Measurements on C10H6O6 (C2/c) find a = 13.226, b = 6.747, c = 10.358 Å (296 K, X-ray diffraction, on the paper's own axes). Calculations on C10H6O6 (C2/c, #15) with r²SCAN+D3(BJ) yield an a of 12.92 Å, a c-axis length of 10.07 Å, a mass per unit volume of 1.711 g/cm³, an average distance from each atom to its closest neighbor of 1.172 Å, a lattice parameter β (conventional cell) of 96.78 ° and a maximum first-shell bond length around hydrogen of 1.077 Å. In the lab, C2N2S2Se (Pnma) shows a = 9.87, b = 13.03, c = 4.44 Å (diffraction, on the paper's own axes). With r²SCAN+D3(BJ), we obtain for C2N2S2Se (Pnma, #62) an a of 9.652 Å, a length of lattice vector b of 12.91 Å, a c-axis length of 4.314 Å, a mass per unit volume of 2.410 g/cm³, an average distance from each atom to its closest neighbor of 1.462 Å and a shortest N–neighbor distance in the first coordination shell of 1.163 Å. Calculations on Ti2RuNiBi2 (I-42d) (+0.8% biaxial strain in the (001) plane) with hybrid DFT (HSE06) yield an a of 6.166 Å, a c-axis length of 12.11 Å, a mass per unit volume of 9.716 g/cm³, an average distance from each atom to its closest neighbor of 2.600 Å, a shortest Bi–neighbor distance in the first coordination shell of 2.594 Å and a maximum first-shell bond length around bismuth of 3.107 Å. Calculations on Ni10Mn (C2/m, #12) (+3.6% uniaxial strain along [010]) with DFT (PBEsol) yield an a of 12.40 Å, a length of lattice vector b of 3.605 Å, a c-axis length of 5.434 Å, a mass per unit volume of 9.097 g/cm³, an average distance from each atom to its closest neighbor of 2.418 Å and a shortest Mn–neighbor distance in the first coordination shell of 2.433 Å. With hybrid DFT (HSE06), we obtain for Ta2CaO6 (P4/mmm, #123) an a of 3.908 Å, a c-axis length of 7.885 Å, a mass per unit volume of 6.865 g/cm³ and an average distance from each atom to its closest neighbor of 2.033 Å. With DFT (r2SCAN), we obtain for PdLa2As2 (P63/mmc, #194) an a of 4.399 Å, a c-axis length of 15.15 Å, a mass per unit volume of 6.986 g/cm³, an average distance from each atom to its closest neighbor of 2.880 Å, a shortest La–neighbor distance in the first coordination shell of 3.106 Å and a maximum first-shell bond length around lanthanum of 3.232 Å. With DFT (PBEsol), we obtain for Fe3Ta2Zr (P4/mmm, #123) (-1.2% biaxial strain in the (001) plane) an a of 3.005 Å, a c-axis length of 9.432 Å, a mass per unit volume of 12.10 g/cm³, an average distance from each atom to its closest neighbor of 2.600 Å, a shortest Fe–neighbor distance in the first coordination shell of 2.553 Å and a maximum first-shell bond length around iron of 3.005 Å. In the lab, Pb7Fe7F34 (C2/m) shows a = 16.375, b = 11.233, c = 7.615 Å (diffraction structure determination, on the paper's own axes). With hybrid DFT (HSE06), we obtain for Pb7Fe7F34 (C2/m, #12) (remark: not the ground state) an a of 16.38 Å, a length of lattice vector b of 11.33 Å, a c-axis length of 7.794 Å, a mass per unit volume of 5.860 g/cm³, an average distance from each atom to its closest neighbor of 2.010 Å and a lattice parameter β (conventional cell) of 103.0 °. With DFT (r2SCAN), we obtain for Mo3W2Nb4 (P-3m1, #164) an a of 4.543 Å, a c-axis length of 8.389 Å, a mass per unit volume of 11.38 g/cm³ and an average distance from each atom to its closest neighbor of 2.742 Å. Calculations on BiYSr2O2Te3 (Cm, #8) (-1.2% biaxial strain in the (001) plane) with hybrid DFT (HSE06) yield an a of 14.16 Å, a length of lattice vector b of 4.229 Å, a c-axis length of 9.678 Å, a mass per unit volume of 5.957 g/cm³, an average distance from each atom to its closest neighbor of 2.488 Å and a shortest Y–neighbor distance in the first coordination shell of 2.030 Å. With DFT (r2SCAN), we obtain for CoAl7MoW2 (Cm, #8) an a of 9.105 Å, a length of lattice vector b of 3.656 Å, a c-axis length of 9.773 Å, a mass per unit volume of 7.439 g/cm³, an average distance from each atom to its closest neighbor of 2.597 Å and a lattice parameter β (conventional cell) of 102.5 °. With DFT (r2SCAN), we obtain for AuCuNiSr (Pm, #6) (+0.5% biaxial strain in the (100) plane) an a of 5.722 Å, a length of lattice vector b of 4.299 Å, a c-axis length of 7.266 Å, a mass per unit volume of 8.035 g/cm³, an average distance from each atom to its closest neighbor of 2.579 Å and a shortest Au–neighbor distance in the first coordination shell of 2.492 Å. Calculations on ordered Zr3Mo0.5W0.5N6 (Cm, #8) (+0.5% uniaxial strain along [010]) with DFT (r2SCAN) yield an a of 10.91 Å, a length of lattice vector b of 8.632 Å, a c-axis length of 5.316 Å, a mass per unit volume of 6.602 g/cm³, an average distance from each atom to its closest neighbor of 1.984 Å and a shortest Mo–neighbor distance in the first coordination shell of 1.831 Å. Experiment gives C3S8 (P-1) a = 4.42, b = 9.136, c = 11.762 Å (X-ray diffraction, on the paper's own axes). With r²SCAN+D3(BJ), we obtain for C3S8 (P-1, #2) (at 3 GPa) an a of 4.033 Å, a length of lattice vector b of 8.898 Å, a c-axis length of 11.27 Å, a mass per unit volume of 2.485 g/cm³, an average distance from each atom to its closest neighbor of 1.739 Å and a shortest C–neighbor distance in the first coordination shell of 1.363 Å. With DFT (r2SCAN), we obtain for Nb6C5N (P-31m, #162) (-0.5% biaxial strain in the (0001) plane) an a of 5.329 Å, a c-axis length of 5.382 Å, a mass per unit volume of 7.921 g/cm³, an average distance from each atom to its closest neighbor of 2.222 Å, a shortest C–neighbor distance in the first coordination shell of 2.216 Å and a maximum first-shell bond length around carbon of 2.239 Å. With DFT (PBEsol), we obtain for CaCrRh2 (P4/mmm) (at 9 GPa) an a of 2.889 Å, a c-axis length of 7.141 Å, a mass per unit volume of 8.298 g/cm³, an average distance from each atom to its closest neighbor of 2.603 Å, a shortest Cr–neighbor distance in the first coordination shell of 2.507 Å and a maximum first-shell bond length around chromium of 2.507 Å.